Simulation summary

At the DFT-r2SCAN level, Nb₈AgPd₃ in No. 12 shows a mass per unit volume of 9.552 g/cc, a mean NN distance of 2.785 Å, an a-axis length of 8.648 Å, a cell length b of 7.097 Å, a c of 6.973 Å and an angle β between the conventional lattice vectors a and c of 108.0 deg. According to DFT-PBEsol, LuTaO₄ (lutetium tantalate) in No. 88 has a static dielectric constant ε_0 of 27. As measured, LuTaO4 (M'-type fergusonite, P2/a, P2/c) has a static permittivity of 16.2 (ceramic, 300 K, infrared reflectivity fit). According to DFT-PBEsol, Pb2Zn2S3Se in R-3m has a lowest q = 0 optical phonon frequency ν_opt (minus sign if imaginary) of -91.40 cm^-1. At the DFT-HSE06 level, RbK2LaBr6 in R3 shows a theoretical direct gap E_g,dir of 5.884 eV. At the DFT-r2SCAN level, ScTa₃Zr₂ in No. 189 shows a ρ × λ parallel to the c axis of 8.561 10⁻¹⁶ Ω m². According to DFT (LDA), MoVS₃Se in No. 156 (remark: doubtful) has a mean atomic volume of 17 A^3/atom. According to DFT-r2SCAN, Au2Sb in P63/mmc has a basal-plane ρ_e-ph at 300 K of 15.70 micro-ohm cm, a ρ_c (phonon-limited, 300 K) of 21.95 micro-ohm cm, a λ_ep of 0.651 and an average distance an electron travels between collisions at 300 K of 7.355 nm. At the DFT-HSE06 level, TaNb₂Cr₂Mo in No. 65 shows a mean atomic volume of 15 A^3/atom. At the HSE06+D3(BJ) level, TeO2 in P42/mbc shows a theoretical band gap E_g of 4.8 eV. Experimentally, TeO2 (P43212) has a band gap of 3.69 eV (powder, 295 K, diffuse reflectance). At the DFT-HSE06 level, W₂CuPt in No. 47 shows a mean density of states in a window of roughly ±0.2 eV centred on E_F of 0.380 states/eV per atom and a Fermi-surface average of v_F of 6.518 10⁵ m/s. At the SCAN+rVV10 level, rock-salt lead(II) sulfide shows a mean atomic volume of 26 A^3/atom. Measurements on it find a volume of 26.15 Å³/atom (diffraction). At the DFT-HSE06 level, ordered Na₀.₅Li₀.₅NbS₂ in No. 164 shows a formation energy of -1.4 eV atom⁻¹.